## NaNO2 (Imm2)
AFQMC on the volume (with the RPA's size correction and r2SCAN+rVV10's curve) results
AFQMC atomic volume: 12.91 A^3/atom
lab value: volume 13.00 Å³/atom (30 K, diffraction)

## Y5Fe10Ir3 (C2/m, no. 12)
DFT (PBE) results
V/N: 16.2 A^3/atom

## P2Br3Cl4 (R3, no. 146)
r2SCAN+D4 results
E_f: -0.59 eV per atom

## Sc5U3S8 (R-3m, no. 166)
r2SCAN+rVV10 results
V/N: 19.0 A^3/atom

## RuPS (P21/c, no. 14)
r2SCAN+rVV10 results
mass density: 6.09 g/cc
energy above the convex hull of competing phases: 88 meV/atom
cohesive energy E_c: 5.14 eV per atom
lab value: density 6.04 g/cm³ (arsenopyrite type, 298 K, X-ray density)

## MgZr2N2Cl4 (P-3m1, no. 164)
derived from G0W0 with the Bethe-Salpeter equation (from r2SCAN) results
theoretical absolute difference between the optical band gap and 4.4 eV: 1.63 eV

## CaAl2Si2-type BaCd2As2 (P-3m1, no. 164)
the RPA on formation and cohesion (on PBEsol's orbitals) results
remark: from grey As
RPA energy of formation ΔE_f: -0.74 eV per atom

## NaTmS2 (R-3m, no. 166)
hybrid DFT (HSE06) results
remark: 4f levels left out
theoretical band gap E_g: 3.20 eV

## Ta2Be2B2H (P-6m2, no. 187)
DFT (r2SCAN) results
mass density: 10.89 g/cc
energy above the convex hull of competing phases: 159 meV/atom
cohesive energy E_c: 5.93 eV per atom
total density of states (TDOS) at E_F: 0.17 per eV per atom

## SnP2Se6 (P-31c, no. 163)
DD-RSH-CAM with spin-orbit coupling results
theoretical difference between the lowest direct and fundamental band gaps (E_dir − E_g) in DD-RSH-CAM: 0.08 eV

## AgMoO2F4 (P-1, no. 2)
r2SCAN+U results
highest magnetic moment on any atom: 0.51 μB
net magnetization: 0.00 T
energy of the lowest non-ferromagnetic order relative to the ferromagnetic state: -39 meV per magnetic atom

## VReCl6 (P-1, no. 2)
r2SCAN+U+rVV10 results
theoretical direct gap E_g^dir: 1.52 eV